compound & space group & case & method & result & observed \\
\hline
BiSb3Pb4O14 & #166 & - & PBE+D3(BJ) & computed smallest direct gap 1.327 eV & - \\
beta-NaFeO2-type ZnGeN2 & - & ε_biax = +0.5% in the (001) plane & PBE & computed smallest direct gap 1.624 eV & unstrained ZnGeN2 (Pna21): band gap = 3.2 eV \\
Y3Sc2InN6 (yttrium scandium indium nitride) & #8 & - & r²SCAN & computed smallest direct gap 1.344 eV & - \\
LaYCr2O6 & R3 & at 5 GPa & PBE0 & computed smallest direct gap 5.255 eV; largest spin moment on one atom 2.816 μB & - \\
TiO2 (titanium oxide) & #137 & keeping the ZrO2 lattice & revPBE & computed smallest direct gap 2.004 eV & unstrained TiO2 (anatase, I41/amd): smallest direct gap = 3.98 eV (experiment quoted from earlier work) \\
ordered W0.25Mo0.75O3 & #6 & ε_biax = +1% in the (001) plane & LDA & computed smallest direct gap 2.346 eV & - \\
NiPS3 & C2/m & - & HSEsol & computed smallest direct gap 2.869 eV; largest spin moment on one atom 1.536 μB & band gap = 1.6 eV (monoclinic, approximate), ordered moment = 1.05 μB (monoclinic layered honeycomb, for Ni, quoted from earlier experiment) \\
TeMoO6 & P21/m & - & B3LYP & computed smallest direct gap 1.359 eV & - \\
LaLuAl2O6 & P-3m1 & at 5 GPa & HSE06@PBE & computed smallest direct gap 5.879 eV & - \\
BiSb3Se3Te3 & #160 & ε_biax = -1.5% in the (001) plane & HSEsol & computed smallest direct gap 0.274 eV & - \\
CdIn2Se4 (cadmium indium selenide) & #121 & - & GLLB-SC & computed smallest direct gap 1.648 eV & CdIn2Se4 (β): smallest direct gap = 1.49 eV (300 K, absorption) \\
ordered InP0.5As0.5 & #115 & uniaxial strain ∥ [001]: +3% & r²SCAN & computed smallest direct gap 0.398 eV & - \\